r²SCAN run on ZrPb2 (Cmcm) (remark: without LO-TO splitting) finished: ω_max(Γ) = 154 1/cm
PBEsol run on In2Ga2PSb3 (P3m1), +1.6% uniaxial strain along [0001] (remark: without LO-TO splitting) finished: ω_max(Γ) = 298 1/cm
HSE06 run on hexagonal Mn3Ge (P6_3/mmc), -0.75% uniaxial strain along [0001] (remark: without LO-TO splitting) finished: ω_max(Γ) = 241 1/cm
MACE-MPA-0 (machine-learned potential) run on BaS2 (Immm) (remark: without LO-TO splitting) finished: ω_max(Γ) = 451 1/cm [experiment: BaS2 (C2/c): highest zone-centre phonon = 474 cm⁻¹ (nanostructure, Raman)]
rVV10 run on HgSnSe (Cmme), +1% biaxial strain in the (001) plane (remark: without LO-TO splitting) finished: ω_max(Γ) = 141 1/cm
PBEsol run on MgCu2SiS4 (Pmn21) (remark: without LO-TO splitting) finished: ω_max(Γ) = 511 1/cm
PBEsol run on CuInI4 (I-4) (remark: without LO-TO splitting) finished: ω_max(Γ) = 172 1/cm
HSE06 run on Ga3AlAs3N (Pmm2) (remark: without LO-TO splitting) finished: ω_max(Γ) = 528 1/cm
PBEsol run on NiCuAs (P4/nmm) (remark: without LO-TO splitting) finished: ω_max(Γ) = 249 1/cm
MACE-MPA-0 (machine-learned potential) run on Mg3Cd3Se5Te (P3m1), -2.4% uniaxial strain along [0001], other dimensions held (remark: without LO-TO splitting) finished: ω_max(Γ) = 291 1/cm
PET-OMAD-S (machine-learned potential) run on SnSiS4 (I-4) (remark: without LO-TO splitting) finished: ω_max(Γ) = 523 1/cm
EAM (force field) run on TiCu2 (Fd-3m) (remark: without LO-TO splitting) finished: ω_max(Γ) = 371 1/cm
PBEsol run on B7N4P3 (I-4m2), at 3 GPa (remark: without LO-TO splitting) finished: ω_max(Γ) = 1068 1/cm
r²SCAN run on scheelite YNbO4, +0.75% uniaxial strain along [001] (remark: without LO-TO splitting) finished: ω_max(Γ) = 802 1/cm [experiment: unstrained YNbO4 (M fergusonite (monoclinic), C2/c): highest zone-centre phonon = 832 cm⁻¹ (Raman-active modes only, Raman spectroscopy)]
PBEsol run on TaMnRu2 (P4/mmm) (remark: without LO-TO splitting) finished: ω_max(Γ) = 253 1/cm
MACE-MPA-0 (machine-learned potential) run on MgPb2SnSe4 (C2/m), at 3 GPa (remark: without LO-TO splitting) finished: ω_max(Γ) = 201 1/cm
HISS run on In3AlN3Sb (P3m1) (remark: without LO-TO splitting) finished: ω_max(Γ) = 733 1/cm
r²SCAN run on InGa2AlSb4 (Amm2) (remark: without LO-TO splitting) finished: ω_max(Γ) = 313 1/cm
PET-MAD-S 1.6+D3(BJ) (machine-learned potential) run on PF5 (P6_3/mmc), at 1.5 GPa (remark: without LO-TO splitting) finished: ω_max(Γ) = 1002 1/cm
HSE06+D3(BJ) run on ScBiO2I2 (P4mm) (remark: without LO-TO splitting) finished: ω_max(Γ) = 508 1/cm
MACE-MPA-0 (machine-learned potential) run on Sr2CuSi (R3m) (remark: without LO-TO splitting) finished: ω_max(Γ) = 187 1/cm
PBEsol run on ScSi (Cmcm), on the lattice of YSi (remark: without LO-TO splitting) finished: ω_max(Γ) = 302 1/cm
r²SCAN run on TiV2Ru (F-43m), at 6 GPa (remark: without LO-TO splitting) finished: ω_max(Γ) = 297 1/cm
PBEsol run on Nb2GaP (R-3m) (remark: without LO-TO splitting) finished: ω_max(Γ) = 421 1/cm
PBEsol run on B2NP (P-4m2), -2% biaxial strain in the (001) plane (remark: without LO-TO splitting) finished: ω_max(Γ) = 932 1/cm
r²SCAN run on Rh2PtIn (P4/mmm) (remark: without LO-TO splitting) finished: ω_max(Γ) = 218 1/cm
AM05 run on TiPd2 (I4/mmm) (remark: without LO-TO splitting) finished: ω_max(Γ) = 213 1/cm
HSE06 run on YSc2InN (P4/mmm), +1.5% uniaxial strain along [110] (remark: without LO-TO splitting) finished: ω_max(Γ) = 480 1/cm
PBEsol run on Ta2NbRu (Fm-3m) (remark: without LO-TO splitting) finished: ω_max(Γ) = 235 1/cm
r²SCAN run on Y3PdIn2 (P-3m1) (remark: without LO-TO splitting) finished: ω_max(Γ) = 176 1/cm
SOGGA run on Tl2ZrF6 (P-3m1), at 2.5 GPa (remark: without LO-TO splitting) finished: ω_max(Γ) = 577 1/cm
PET-OMat-S (machine-learned potential) run on VNi5 (C2/m), +0.5% uniaxial strain along [001] (remark: without LO-TO splitting) finished: ω_max(Γ) = 274 1/cm